DFT results

compound & space group & case & measured & method & remark & result \\
\hline
AgAuBr2 & P3m1 & - & - & PBE+D3(BJ) & - & theoretical band gap 0.19 eV \\
Ge4S2SeTe & Cm & uniaxial ε_[001] = +3%, ε_⊥ = 0 & - & HSE06@PBE & - & theoretical smallest direct gap 0.651 eV \\
W4S3Se5 & P3m1 & - & - & rev-vdW-DF2 & - & formation energy -0.71 eV/atom \\
4H-Si & P63/mmc & - & Si (Fd-3m): highest zone-centre phonon = 521 cm⁻¹ (at room temperature, by Raman spectroscopy) & LDA & without LO-TO splitting & highest zone-center phonon 518 cm-1 \\
ScLuO3 & P-3m1 & - & - & MACE-MPA-0 (machine-learned potential) & - & bulk modulus 161 GPa \\
Li2NbOsSe6 & R3 & - & - & LDA & - & formation energy -0.52 eV/atom \\
TlGaSe2 & I4/mcm & - & - & PBEsol & - & shear modulus (Hill average) 16.35 GPa; Young's modulus (Hill average) 42.09 GPa; elastic constant C11 49.57 GPa; elastic constant C12 20.83 GPa; elastic constant C13 18.23 GPa \\
Si5Ge3Sn2 & R3m & 1 GPa & - & PBEsol & - & volume 22.8 Å³/atom \\
InGa2AlO6 & Cm & (001) in-plane biaxial strain of +1.6% & - & PBEsol & - & theoretical smallest direct gap 2.133 eV \\
AgNbO2S & Ima2 & - & - & SevenNet-l3i5 (machine-learned potential) & - & shear modulus (Hill average) 16.74 GPa; Young's modulus (Hill average) 45.82 GPa; Poisson's ratio (Hill average) 0.368; longitudinal speed of sound in a polycrystal 3.916 km/s; transverse speed of sound in a polycrystal 1.787 km/s; elastic Debye temperature 234.3 K \\
Pb3Fe2CrO8 & P21 & - & - & r2SCAN & - & magnetic moment 0.86 μB/atom \\
ZrGeO4 & I-4m2 & - & - & r2SCAN+rVV10 & - & formation energy -2.73 eV/atom \\
PbZrO3 & P4mm & - & - & rev-vdW-DF2 & - & hole mass (harmonic mean over directions) 0.592 m_e \\
VTiSi2 & Pmmm & - & - & SCAN & - & density of states within about 0.2 eV of the Fermi level 0.624 states/eV per atom; mean Fermi velocity 4.046 10⁵ m/s \\
MgGe3Zn2O6 & P3m1 & - & - & rVV10 & doubtful & electron effective mass 0.79 m_e \\
In6MoO12 & R-3 & - & - & CHGNet 0.3.0 (machine-learned potential) & - & volume 12.8 Å³/atom \\
Ga3Se2S & - & sheet & - & PBE+D4 & - & ionization potential 5.93 eV \\
MgZn4S4Se & R3m & - & - & MACE-MPA-0 (machine-learned potential) & without LO-TO splitting & highest zone-center phonon 360 cm-1 \\
RhCo & P-6m2 & (0001) in-plane biaxial strain of +1% & - & rev-vdW-DF2 & - & density of states within about 0.2 eV of the Fermi level 1.252 states/eV per atom; mean Fermi velocity 3.299 10⁵ m/s; spin polarisation near the Fermi level -6.70 %; largest spin moment on one atom 1.872 μB; energy relative to the unstrained cell 3.499 meV/atom; mean in-plane stress, positive in tension 4.590 GPa \\
VSn3S8 & P2/m & - & - & PBE+D3(BJ) & - & magnetic moment 0.06 μB/atom \\
ReGa3 & P42/mnm & - & - & r2SCAN & - & density of states within about 0.4 eV of the Fermi level 0.489 states/eV per atom \\
In3Ga2N4As & Imm2 & - & - & PBE & - & density of states within about 0.2 eV of the Fermi level 0.083 states/eV per atom \\
BaSrTiHfO6 & I-4 & -2% biaxial strain in the (110) plane & - & SCAN & - & theoretical smallest direct gap 3.077 eV \\
SnSi3C2Ge2 & Pmm2 & - & - & PBE & - & volume 17.2 Å³/atom \\
ZnSnO2 & P4mm & - & - & AM05 & - & theoretical smallest direct gap 1.921 eV \\
MgAg & R-3m & (0001) in-plane biaxial strain of -3% & unstrained MgAg (Pm-3m): volume = 17.64 Å³/atom (diffraction) & LDA & - & volume 16.7 Å³/atom \\
Y2O3 & R-3c & (0001) in-plane biaxial strain of +0.75% & unstrained Y2O3 (Ia-3): volume = 14.81 Å³/atom (diffraction) & PET-OMAD-S (machine-learned potential) & - & volume 14.4 Å³/atom \\
Hf3VCN3 & Amm2 & spins alternating (001) planes & - & PBE & - & density 11.84 g/cm³; mean distance to the nearest neighbour 2.206 Å \\
Pb4Sb2O & I4/mmm & - & - & PBE & doubtful & density of states within about 0.2 eV of the Fermi level 0.137 states/eV per atom \\
L12 ScAl3 & Pm-3m & - & a = 4.104 Å (cubic), density = 3.032 g/cm³ (X-ray density) & PBE & - & lattice constant a 4.105 Å; density 3.022 g/cm³; mean distance to the nearest neighbour 2.903 Å \\
Cd2ZnSe3 & Imm2 & - & Cd2ZnSe3 (alloy, P63mc): band gap = 1.99 eV (295 K, photoluminescence) & PBE & - & theoretical smallest direct gap 0.616 eV \\
Cd2Zn6S7Se & P3m1 & - & - & PBEsol & - & lattice constant a 3.876 Å; lattice constant c 25.62 Å; density 4.585 g/cm³; mean distance to the nearest neighbour 2.351 Å; shortest distance from S to its first shell of neighbours 2.306 Å; longest distance from S to its first shell of neighbours 2.491 Å \\